Calculated properties

At the DSH+SOC level, AlO3Sn (space group P-31m, No. 162) shows a computed band gap of 4.74 eV.
At the LDA level, cubic antiperovskite OSnSr3 (biaxial ε∥ = +1.2%, (001) plane) shows a computed band gap of 0.00 eV.
According to HSE06, ordered ReSTe0.75Se0.25 (space group R3m, No. 160) (biaxial ε∥ = -0.5%, (0001) plane) has a computed band gap of 0.49 eV.
At the r²SCAN level, BaYZn4 (space group Immm) (on the lattice of CaYZn4) shows a computed band gap of 0.00 eV.
According to HSE06, Sc3GaSi2 (space group Immm) has a computed band gap of 0.00 eV.
At the PBEsol level, Se3SnSr2 (space group P-3m1, No. 164) shows a computed band gap of 1.24 eV.
According to GW (G0W0 from HSE06), InPS3Se (space group P1, No. 1) (+3% uniaxial deformation along [001], cell otherwise fixed) has a computed band gap of 3.76 eV.
According to HSE06, ordered Cd0.25Hg0.25Zn0.5S (space group I-42m, No. 121) (in the MgHgZn2S4 lattice) has a computed band gap of 2.12 eV.
At the MS2 level, Ag2CaS2 (space group I41/amd, No. 141) (in the SrAg2S2 lattice) shows a computed band gap of 2.20 eV.
At the HSE06 level, Ag2LiNbSe4 (space group P-42m, No. 111) shows a computed band gap of 2.02 eV.
Experiment gives unstrained Ba3Lu4O9 (R3) a band gap of 5.64 eV (powder, diffuse reflectance). At the B3PW91 level, Ba3Lu4O9 (space group R3, No. 146) (biaxial ε∥ = +2.4%, (10-10) plane) shows a computed band gap of 5.20 eV.
According to r²SCAN, ordered ZnGa1.5In0.5O4 (space group R-3m, No. 166) has a computed band gap of 2.69 eV.
According to HISS, ordered CaHf0.5Zr0.5As2 (space group P2/m, No. 10) has a computed band gap of 0.00 eV.
According to HSE06, AgNa2O2Rb (space group Pnnm, No. 58) has a computed band gap of 3.10 eV.
At the HSE06 level, HgI2O2Pb2 (space group C2/m, No. 12) shows a computed band gap of 2.64 eV.
At the HSE06 level, Mg3Al2O6 (space group R3m) (on the lattice of Mg3Ga2O6) shows a computed band gap of 5.03 eV.